strontium silicide (SrSi) [Cmcm]
functional: DFT-PBE
remark: doubtful
mean carrier speed at the Fermi energy: 3.507 10⁵ m/s

CrB-type CaSi [Cmcm]
functional: DFT-PBE
remark: doubtful
mean carrier speed at the Fermi energy: 3.521 10⁵ m/s

EuZn3 [Fm-3m]
functional: PW91
mean carrier speed at the Fermi energy: 2.840 10⁵ m/s
largest single-site spin moment (m_max): 6.603 Bohr magnetons

Au3Cu [Pm-3m]
functional: DFT-PBEsol
remark: doubtful
mean carrier speed at the Fermi energy: 8.190 10⁵ m/s

TaNbAsP [Imm2]
functional: DFT-PBE
remark: doubtful
mean carrier speed at the Fermi energy: 3.220 10⁵ m/s

Cu3Zn [Pmmm]
functional: DFT-PBEsol
remark: doubtful
mean carrier speed at the Fermi energy: 9.351 10⁵ m/s

zirconium nitride (ZrN) [P63/mmc]
functional: DFT (LDA)
remark: doubtful
mean carrier speed at the Fermi energy: 4.832 10⁵ m/s

PbSiGe2 [P3m1]
functional: DFT-PBEsol
remark: doubtful
mean carrier speed at the Fermi energy: 4.729 10⁵ m/s

Ba-Sn compound BaSn [Cmcm]
functional: WC
remark: doubtful
mean carrier speed at the Fermi energy: 3.178 10⁵ m/s

full-Heusler Co2FeSi
functional: WC
mean carrier speed at the Fermi energy: 2.648 10⁵ m/s
largest single-site spin moment (m_max): 2.670 Bohr magnetons
experiment: ordered moment = 2.6 μB (L2_1 full Heusler, for Fe, 300 K, XMCD at L2)

Fe2CoNi [Pmmm]
functional: DFT-PBEsol
mean carrier speed at the Fermi energy: 2.857 10⁵ m/s
largest single-site spin moment (m_max): 2.467 Bohr magnetons

body-centered cubic Au
functional: DFT-PBE
mean carrier speed at the Fermi energy: 14.13 10⁵ m/s

Ir-Al compound IrAl3 [R-3m]
functional: r2SCAN+rVV10
remark: doubtful
mean carrier speed at the Fermi energy: 6.726 10⁵ m/s

AgCuAl2 [P4mm]
functional: DFT (LDA)
remark: doubtful
mean carrier speed at the Fermi energy: 7.795 10⁵ m/s

PtCoOSe [R3m]
functional: DFT-PBE
mean carrier speed at the Fermi energy: 3.144 10⁵ m/s

Ti-Co-Mn compound TiCo2Mn [Fm-3m]
functional: DFT (LDA)
mean carrier speed at the Fermi energy: 2.929 10⁵ m/s
largest single-site spin moment (m_max): 2.752 Bohr magnetons

Pt-Cu compound PtCu [P-6m2]
functional: optB88-vdW
mean carrier speed at the Fermi energy: 7.431 10⁵ m/s

Ca-Cd compound CaCd3 [Pm-3m]
functional: DFT-r2SCAN
remark: doubtful
mean carrier speed at the Fermi energy: 8.575 10⁵ m/s

Ir-Pt compound IrPt3 [P4/mmm]
functional: DFT (LDA)
remark: doubtful
mean carrier speed at the Fermi energy: 3.184 10⁵ m/s

TaNbC [P3m1]
functional: DFT-PBEsol
remark: doubtful
mean carrier speed at the Fermi energy: 3.236 10⁵ m/s

InGaNSb [R3m]
functional: DFT-PBE
remark: doubtful
mean carrier speed at the Fermi energy: 4.160 10⁵ m/s

L12 PtCu3
functional: DFT-PBE
remark: doubtful
mean carrier speed at the Fermi energy: 5.874 10⁵ m/s

tantalum titanium silicide (TaTiSi2) [Cmmm]
functional: PW91
remark: doubtful
mean carrier speed at the Fermi energy: 4.440 10⁵ m/s

L11 NiCu
functional: PW91
mean carrier speed at the Fermi energy: 3.565 10⁵ m/s
largest single-site spin moment (m_max): 0.167 Bohr magnetons